First-principles data

HSE run on VTi2C3 (space group #139), (100) surface plane, 4.5 Å film finished: calculated bandgap = 0.0 eV
DFT-LDA run on Ni4Cu4Zn (space group I4/mmm), (001) surface, 7.1 Å film (remark: doubtful: it includes the strain energy of another functional's geometry) finished: surface energy σ = 2.4 J m-2
r²SCAN run on LiNiSO4F (space group P-1), neutral O vacancy (site 2 of 4), 32-atom cell finished: total magnetization of the cell = 0.000 μ_B, highest spin magnetic moment among all atomic sites = 1.729 μ_B
r²SCAN run on Cu2PdTi2 (space group #129), (110) surface plane, 6.7 Å film finished: surface energy σ = 1.8 J m-2
DFT-LDA run on Mo3NbS2Se6 (space group #8), neutral Se on the Mo site (site 1 of 3), 24-atom cell finished: density of states within about 0.4 eV of the Fermi energy = 0.443 states/eV per atom
DFT-LDA run on Ba3VO6 (space group Cmc21), Cs substituting for Ba (7-fold site), 8.33% Cs (remark: doubtful: the cells may differ in a second way, such as a distortion that only some of them made, so their differences needn't come from the stated change) finished: total magnetization of the cell = 0.186 μ_B
GGA-PBEsol run on dittmarite-type KH2MnPO5, (100) surface plane, 11.3 Å film (remark: not the ground state) finished: surface energy σ = 0.4 J m-2
r2SCAN+SOC run on LaAuGa2 (space group R-3m), neutral La-on-Au antisite, 32-atom cell, from the pure elements finished: E_f = 1.8 eV
r²SCAN run on TaNb5As2P4 (space group P1) finished: unit-cell parameter a = 3.376 Å, unit-cell edge length b = 3.378 Å, c = 17.47 Å
HISS run on Sr2ZnPAs (space group Cmc21), (110) surface, 8.2 Å film finished: IP = 3.5 eV
AM05 run on AlCoIrTa (space group #99), neutral Al monovacancy, 32-atom cell, from the pure elements (remark: doubtful: it includes the strain energy of another functional's geometry) finished: E_f = 3.9 eV
BEEF-vdW run on ordered Cd0.5Zn0.5O (space group #36), (010) surface plane, 12.6 Å film (remark: doubtful: it includes the strain energy of another functional's geometry) finished: surface energy σ = 1.1 J m-2
GGA-PBEsol run on TaGaO4 (space group #60) (remark: without LO-TO splitting) finished: maximum zone-center phonon frequency (no LO-TO splitting) = 834 cm^-1
GAM run on Ga4Sr3 (space group #71) finished: density of states within about 0.2 eV of the Fermi energy = 0.744 states/eV per atom
mBEEF run on AgPd2Sb, (110)-oriented film, about 9 Å thick (on the ordered crystal's own axes) finished: E_vac − EF = 4.7 eV
MS0 run on Al9YCa2 (space group #166) (remark: doubtful) finished: density of states within about 0.4 eV of the Fermi energy = 0.366 states/eV per atom
rVV10 run on MgBi2F12 (space group P-1) finished: ΔEf = -2.3 eV per atom
r2SCAN+D3(BJ) run on HfSSe (space group #15), 2D slab, 2 layers finished: cleavage energy Ecl = 0.3 J m-2
r²SCAN run on Y4AgZn (space group P4/mmm), (110) surface, 5.0 Å film finished: surface energy σ = 1.0 J m-2
r²SCAN run on CsCrSe2 (space group R-3m), neutral Cs vacancy, 52-atom cell finished: calculated maximum bandgap in the neighbourhood of the Fermi energy = 1.323 eV, calculated electronic gap between occupied and empty levels = 0.000 eV
HSE run on Ta2Zr3C5 (space group #12), (100) surface plane, 14.0 Å film finished: calculated bandgap = 0.0 eV
MACE-MPA-0 (machine-learned potential) run on In2AuNiPd (space group #156) finished: Voigt–Reuss–Hill shear modulus = 26.91 GPa, isotropic Young's modulus in the Voigt–Reuss–Hill (VRH) scheme = 73.43 GPa, C11 = 126.6 GPa, C12 = 83.98 GPa, C13 = 52.47 GPa, C33 = 182.5 GPa
HSE run on Cd2SrGe2 (space group #139), (100) surface plane, 6.7 Å film (remark: doubtful: it includes the strain energy of another functional's geometry) finished: surface energy σ = 0.7 J m-2
DFT-LDA run on Lu4Te3S3O (space group C2) (remark: doubtful: it includes the strain energy of another functional's geometry) finished: enthalpy of mixing ΔH_mix from the C2/m end members Lu4Te3S4 and Lu4Te3O4 = 76.16 meV atom⁻¹
GGA-PBEsol run on CoZrHfSi2 (space group #119) finished: lowest optical-branch frequency at the BZ center (negative for an imaginary mode) = 77.19 cm^-1
r²SCAN run on Cr2V3 (space group #139), substitutional Cu on the Cr site, 1 in 10 finished: ΔE_sub = 0.0 eV
GGA-PBEsol run on RuBaO4F (space group #12), substitutional N on the O site (site 3 of 3), 1 in 16 finished: unit-cell parameter a = 10.46 Å, unit-cell edge length b = 8.273 Å, c = 7.400 Å, mean separation between the doped site and its nearest neighbour (NN) = 1.661 Å, ΔV_atom/V_atom = -0.110 %
OFR2 run on Zn3Ni2Rh (space group #123), substitutional Au on the Ni site, 1 in 8 (remark: doubtful: it includes the strain energy of another functional's geometry) finished: ΔE_sub = 0.2 eV
GGA-PBEsol run on thortveitite (Sc2Si2O7) (space group #12) finished: mean interatomic distance between scandium and its 6 nearest neighbouring atoms = 2.117 Å
GGA-PBEsol run on ordered Rb0.5Li0.5Br (space group #71) finished: volume per atom = 31 A^3/atom; vs measured: Rb0.5Li0.5Br (Cmcm): volume = 31.56 Å³/atom (diffraction)
WC run on PbInLa6Ge (space group #174) finished: density of states within about 0.4 eV of the Fermi energy = 1.298 states/eV per atom
HSE run on NbVRu2 (space group P4/mmm), (110) surface, 6.2 Å film (remark: doubtful: it includes the strain energy of another functional's geometry) finished: surface energy σ = 3.0 J m-2